First-principles data

| crystal | symmetry | case | experimental value | functional | remark | result |
|---|---|---|---|---|---|---|
| TiCu | P6̄m2, #187 | - | - | DFT-r2SCAN | - | density of states within about 0.2 eV of the Fermi level 1.030 states/eV per atom; mean Fermi velocity 3.086 10⁵ m/s |
| indium(I) iodide (InI) | - | sheet | - | HSE06@PBE | - | theoretical band gap 2.72 eV |
| trigonal selenium | P3₂21, #154 | -2.25% axial strain in the [112̄0] direction | - | MACE-MPA-0+D3(BJ) (machine-learned potential) | doubtful: it relaxed to a cell whose proportions differ from the given one's by over 8% | energy relative to the unstrained cell 0.571 meV/atom; uniaxial stress, positive in tension -0.276 GPa |
| T-phase silver niobate | - | - | AgNbO3 (Pbcm): band gap = 2.8 eV (polycrystal, UV-vis absorption) | DFT-r2SCAN | - | theoretical smallest direct gap 1.294 eV |
| ordered CdSe₀.₅Te₀.₅ | P4̄m2, #115 | - | - | PET-MAD-S 1.6 (machine-learned potential) | - | energy relative to the P3m1 structure -4.12 meV/atom |
| ordered SrZr₀.₅Hf₀.₅O₃ | I4/m, #87 | -1.5% isotropic strain within the (110) plane | - | PET-OMat-S (machine-learned potential) | - | energy relative to the unstrained cell 7.272 meV/atom; mean in-plane stress, positive in tension -5.668 GPa |
| manganese aluminum boride MAB phase | Cmmm, #65 | - | a = 2.918, b = 11.038, c = 2.893 Å (orthorhombic Fe2AlB2-type MAB phase, single crystal, on the paper's own axes) | DFT-PBE | - | density 5.807 g/cm³; mean distance to the nearest neighbour 2.007 Å; lattice constant a 2.893 Å; lattice constant b 11.07 Å; lattice constant c 2.830 Å; mean distance from the Mn site to its 6 nearest neighbours 2.146 Å |
| silica (SiO₂) | C2/c, #15 | -2.25% isotropic strain within the (001) plane | unstrained SiO2 (C2/c): volume = 17.22 Å³/atom (diffraction) | DFT-PBEsol | - | volume 12.5 Å³ per atom |
| HfSiC₂ | R3m, #160 | - | - | DFT-PBE | without LO-TO splitting | highest zone-center phonon frequency 765 cm⁻¹ |
| LiMnNbO₄ | P4₃22, #95 | - | a = 6.186, c = 8.531 Å (powder, X-ray diffraction) | DFT-PBEsol | not the ground state | density 4.600 g/cm³; mean distance to the nearest neighbour 1.927 Å; lattice constant a 6.066 Å; lattice constant c 8.585 Å; mean distance from the Mn site to its 6 nearest neighbours 2.127 Å |
| LiCuInS3 | Imm2 | at 1.5 GPa | - | DFT-PBE | - | lattice constant a 3.547 Å; lattice constant b 4.479 Å; lattice constant c 14.15 Å; density 4.158 g/cm³; mean distance to the nearest neighbour 2.381 Å; shortest distance from Cu to its first shell of neighbours 2.251 Å |
| SnPbSi₁₄ | P4̄2m, #111 | - | - | GFN1-xTB (tight binding) | - | bulk modulus 78 GPa |
| hafnium germanate (HfGeO₄) | P4̄m2, #115 | - | - | revPBE | doubtful | hole mass (harmonic mean over directions) 1.758 m_e |
| Hf3ZrO8 | P-42m | - | - | DFT-PBEsol | - | theoretical smallest direct gap 4.446 eV |
| VSnS₂Se₂ | P3m1, #156 | +2.25% biaxial strain parallel to (0001), zero out-of-plane strain | - | DFT (LDA) | - | density of states within about 0.2 eV of the Fermi level 0.351 states/eV per atom; spin polarisation near the Fermi level 80.97 %; largest spin moment on one atom 1.191 μB |
| Fe₂SbPSe₆ | - | sheet | - | revPBE | - | density of states within about 0.2 eV of the Fermi level 0.800 states/eV per atom; spin polarisation near the Fermi level -89.71 %; largest spin moment on one atom 0.912 μB |
| ordered Cd₀.₅Zn₀.₅O | P4̄m2, #115 | +1.5% axial strain in the [100] direction | - | DFT-PBEsol | without LO-TO splitting | highest zone-center phonon frequency 488 cm⁻¹ |
| PdNiGe2 | P21/m | - | - | PET-OMat-S (machine-learned potential) | - | volume 15.2 Å³ per atom |
| NbMoS₄ | P6̄m2, #187 | +3% biaxial strain parallel to (0001), zero out-of-plane strain | - | PBE+D3(BJ) | - | mean distance to the nearest neighbour 2.457 Å; shortest distance from Mo to its first shell of neighbours 2.441 Å; longest distance from Mo to its first shell of neighbours 2.441 Å |
| Zn₃Bi₂S₂Cl₈ | C2/m, #12 | -0.5% isotropic strain within the (001) plane | - | MACE-MPA-0+D3(BJ) (machine-learned potential) | - | energy relative to the unstrained cell 0.265 meV/atom; mean in-plane stress, positive in tension -0.363 GPa |
| Ge₂Sb₂S₅ | Cm, #8 | -2% isotropic strain within the (001) plane | - | DFT-r2SCAN | - | lattice constant a 12.04 Å; lattice constant b 5.368 Å; lattice constant c 8.535 Å; density 4.351 g/cm³; mean distance to the nearest neighbour 2.486 Å; shortest distance from S to its first shell of neighbours 2.403 Å |
| rhodium dioxide (RhO₂) | P4₂/mnm, #136 | - | - | DFT-PBE | - | density of states within about 0.2 eV of the Fermi level 0.600 states/eV per atom |
| AgAlOSe | Pmm2, #25 | at 0.5 GPa | - | PBE+D3(BJ) | - | volume 23.3 Å³ per atom |
| BaCdW₂O₈ | I4̄, #82 | - | - | PET-MAD-S 1.6 (machine-learned potential) | - | elastic constant C44 0.39 GPa; Poisson's ratio (Hill average) 0.449 |
| cubic SrTiO3 | Pm-3m | - | electronic permittivity = 6.2 (square of refractive index) | DFT (LDA) | - | mean electronic relative permittivity 6.391 |
| cubic silver tantalate | - | -3% isotropic strain within the (001) plane | unstrained AgTaO3 (perovskite type): density = 9.244 g/cm³ (X-ray cell volume) | DFT-PBEsol | - | density 9.463 g/cm³; mean distance to the nearest neighbour 2.095 Å; shortest distance from Ag to its first shell of neighbours 2.713 Å; longest distance from Ag to its first shell of neighbours 2.777 Å; strain normal to the (001) plane 1.545 % |
| ZrVWC2 | R3m | -1.2% biaxial strain in the (0001) plane | - | vdW-DF-cx | - | density of states within about 0.2 eV of the Fermi level 0.358 states/eV per atom |
| ordered NbS₁.₅Se₀.₅ | P3m1, #156 | at 1.5 GPa | - | GFN1-xTB (tight binding) | - | density of states within about 0.2 eV of the Fermi level 1.452 states/eV per atom |
| nickel (Ni) | - | -0.75% isotropic strain within the (111) plane | - | MEAM (force field) | - | energy relative to the unstrained cell 1.630 meV/atom; mean in-plane stress, positive in tension -3.250 GPa |
| tetragonal germanium dioxide | - | +0.8% axial strain in the [100] direction | unstrained GeO2 (rutile, P42/mnm): band gap = 4.6 eV | WC | - | theoretical smallest direct gap 1.530 eV |
| Sn₂NBr | - | sheet | - | DFT-PBE | - | ionization potential 5.42 eV |
| K₂Mn₂O₃ | P2₁/c, #14 | -1.5% isotropic strain within the (100) plane | - | DFT-PBE | - | volume 16.4 Å³ per atom |